V2S5 in P2/m (at 3 GPa) was studied in rev-vdW-DF2, where its electronic density of states near the Fermi level (within about 0.2 eV) equals 0.650 states/eV per atom.
Within PW91, hcp Ni is found to have an electronic density of states near the Fermi level (within about 0.2 eV) of 2.069 states/eV per atom, a spin polarization near EF of -83.20 % and a largest on-site spin moment of 0.654 μ_B. Experimentally, Ni (Fm-3m) has an ordered moment of 0.6 μB (for Ni, reduced to saturation at 0 K).
Within PBEsol, orthorhombic ZrHf2CN2 in No. 44 ((001)-plane biaxial strain: -1%) is found to have an electronic density of states near the Fermi level (within about 0.2 eV) of 0.252 states/eV per atom.
Within LDA, hexagonal CoSe in No. 194 (+1.5% uniaxial deformation along [0001], cell otherwise fixed) is found to have an electronic density of states near the Fermi level (within about 0.2 eV) of 0.964 states/eV per atom.